We ran HSE06 hybrid DFT on Pt6SnW [P4/mmm, No. 123] and found that its average volume per atom is 15.7 A^3/atom.

When GaN6ScY4 [C2/m, No. 12] is calculated with evGW0@r2SCAN, the calculated lowest direct bandgap is 2.139 eV.

We ran rev-vdW-DF2 on WPt2SSe5 [P3m1] and found that its DOS within ~0.2 eV of E_F is 0.169 states/eV per atom.

When CoMo4Ru3 [I4/mmm, No. 139] is calculated with r2SCAN meta-GGA, the enthalpy of formation is 0.10 eV per atom.

When O3ScY [Pnma, No. 62] is calculated with DD-PBE0, the strong-absorption onset (α = 10 μm⁻¹) is 6.962 eV, the reflectance R at λ = 589 nm is 10.87 %, the refractive index at 589 nm is 1.984, the extinction coefficient k at 589 nm is 0.000, the refractive index at 193 nm is 2.490 and the extinction coefficient k at 193 nm is 0.000.

We ran DFT (PBEsol) on CoFe7B4 [Amm2] (at 12 GPa) and found that its lattice parameter along the a axis is 6.936 Å, its unit-cell edge length b is 4.078 Å, its c lattice constant is 6.972 Å, its ρ_calc is 8.305 g/cm3, its avg. NN distance r_NN is 2.074 Å and its minimum first-shell distance around Fe is 2.098 Å.

When MoS4Sn [I41md, No. 109] is calculated with PBEsol+DMFT, the calculated E_g is 0.00 eV.

When KNbO3 [Pm-3m] (at 16 GPa) is calculated with DFT (PBEsol), the m_e* is 0.36 m0.

When BiCl6Cs2Tl [Fm-3m, No. 225] is calculated with PET-OMAD-S+D3(BJ) (machine-learned potential), the enthalpy of formation is -1.53 eV per atom.

When Al2MoTi3 [P4/mmm, No. 123] (at 8 GPa) is calculated with PBEsol+DMFT, the long-time d-shell moment in the paramagnet (maximum over sites) is 0.220 μ_B, the largest instantaneous d-electron local moment is 1.716 μ_B and the quasiparticle mass enhancement is 1.176.

We ran rev-vdW-DF2 on GeSb2SeTe3 [Pm, No. 6] (-3% biaxial strain in the (001) plane, other dimensions held) and found that its avg. NN distance r_NN is 2.891 Å, its minimum first-shell distance around Sb is 2.943 Å and its first-shell Sb bond distance (max.) is 3.156 Å.

We ran r2SCAN meta-GGA on SeTi [P-6m2, No. 187] and found that its enthalpy of formation is -1.29 eV per atom. Measurements on SeTi (phase not stated) find a formation enthalpy of -222 kJ/mol, or -1.15 eV/atom (298.15 K, provisional value, uncertainty 42 kJ/mol, phase homogeneity range uncertain, calorimetry).

When Ca2ScIn9 [I4/mmm] is calculated with SevenNet-l3i5 (machine-learned potential) (remark: without LO-TO splitting), the ω_max(Γ) is 152 cm^-1.

We ran r2SCAN+rVV10 on cubic O3PbV [Pm-3m, No. 221] and found that its DOS within ~0.2 eV of E_F is 0.306 states/eV per atom, its near-E_F spin polarization is 99.67 % and its highest spin magnetic moment among all atomic sites is 0.927 μ_B.

We ran r2SCAN+rVV10 on SeTe7W4 [Pm, No. 6] and found that its m_e* is 0.62 m0.

When Se3Te2 [Cc, No. 9] (+3.6% biaxial strain in the (001) plane, other dimensions held) is calculated with rev-vdW-DF2, the calculated E_g is 0.75 eV. When Te0.4Se0.6 (alloy, P3121) is measured, the band gap is 1.25 eV (film, transmittance and reflectance).

We ran vdW-DF-cx on Ga4Al3P2As5 [R3m] (remark: doubtful: it includes the strain energy of another functional's geometry) and found that its enthalpy of formation is -0.41 eV per atom.

When In5Ti3 [Cmmm, No. 65] is calculated with DFT (PBEsol), the enthalpy of formation is -0.15 eV per atom.

When Nb3S7TeW [Pm, No. 6] is calculated with HSE06 hybrid DFT (remark: doubtful: it includes the strain energy of another functional's geometry), the enthalpy of formation is -0.99 eV per atom.

We ran DFT (PBEsol) on Al3Cr4Ta [P4/mmm, No. 123] and found that its lowest zone-center optical phonon frequency (negative if imaginary) is 104.3 cm^-1.

We ran MACE-MPA-0 (machine-learned potential) on MoPd5Te [P4/mmm, No. 123] and found that its bulk modulus K is 114 GPa.

When GaMg4Pt2Sn [P-6m2, No. 187] is calculated with HSE06 hybrid DFT, the calculated E_g is 0.00 eV.

When Cs2F6Si [Fm-3m, No. 225] is calculated with TM, the calculated E_g is 7.14 eV.

When PdSbU [P63/mmc, No. 194] is calculated with PBEsol+SOC, the highest spin magnetic moment among all atomic sites is 2.031 μ_B and the maximum absolute local orbital moment is 0.811 μ_B.

We ran r2SCAN0 on CdTe4Zn3 [I-42m, No. 121] and found that its calculated lowest direct bandgap is 3.013 eV.

We ran rev-vdW-DF2 on S4Te2Ti2V [P3m1, No. 156] (on the lattice of W2VS4Te2) and found that its DOS within ~0.2 eV of E_F is 0.539 states/eV per atom, its near-E_F spin polarization is -3.14 % and its highest spin magnetic moment among all atomic sites is 0.725 μ_B.

When Cd6O8Ti [Fm-3m, No. 225] (at 2 GPa) is calculated with r2SCAN meta-GGA, the average volume per atom is 13.4 A^3/atom.

When Be2CuScTe4 [I-42m, No. 121] (on the lattice of Be2CuGaTe4) is calculated with HSE06 hybrid DFT, the elastic stiffness c33 is 93.49 GPa, the elastic stiffness c44 is 15.16 GPa, the ν_H is 0.397, the polycrystalline longitudinal sound velocity is 4.102 km/s, the transverse acoustic velocity v_T in polycrystalline form is 1.692 km/s and the Debye temperature derived from elastic moduli is 195.3 K.

When TiCo2 [Cmmm] is calculated with DFT (PBEsol), the magnetic moment per atom is 0.09 μ_B/atom.

We ran HSE06+D3(BJ) on C3H5Br5NNb [Pna21, No. 33] and found that its calculated lowest direct bandgap is 2.733 eV, its G_H is 4.75 GPa, its Hill-averaged Young's modulus is 12.15 GPa and its ν_H is 0.280.

We ran MACE-MPA-0 (machine-learned potential) on UV2 [P6/mmm, No. 191] (remark: doubtful: it relaxed to a cell whose proportions differ from the given one's by over 8%) and found that its enthalpy of formation is 0.45 eV per atom.

We ran HSE06+D3(BJ) on Na2Y2SbCl5 [I4/mmm] (at 1 GPa) and found that its calculated E_g is 0.75 eV.